Ba2CoSi2O7 (P-421m): calculated and measured properties

### Lattice constant a
| source | value | notes |
|---|---|---|
| r2SCAN meta-GGA | 8.228 Å | calculated |
| DFT (PBEsol) | 8.204 Å | calculated |
| PBE+U | 8.294 Å | calculated |
| HSE06 hybrid DFT | 8.234 Å | calculated |
| measured | 8.171 Å | 293 K, diffraction |

### Lattice constant c
| source | value | notes |
|---|---|---|
| PBE+U | 5.46 Å | calculated |
| r2SCAN meta-GGA | 5.413 Å | calculated |
| HSE06 hybrid DFT | 5.419 Å | calculated |
| DFT (PBEsol) | 5.408 Å | calculated |
| measured | 5.337 Å | 293 K, diffraction |

### Volume
| source | value | notes |
|---|---|---|
| HSE06 hybrid DFT | 15.31 Å³/atom | calculated |
| r²SCANh | 15.21 Å³/atom | calculated |
| PBE+U | 15.65 Å³/atom | calculated |
| r²SCAN+U | 15.31 Å³/atom | calculated |
| PET-OMat-S (machine-learned potential) | 15.77 Å³/atom | calculated |
| rigid-ion Morse (force field) | 15.71 Å³/atom | calculated |
| r2SCAN meta-GGA | 15.27 Å³/atom | calculated |
| DFT (PBEsol) | 15 Å³/atom | calculated |
| measured | 14.85 Å³/atom | 293 K, diffraction |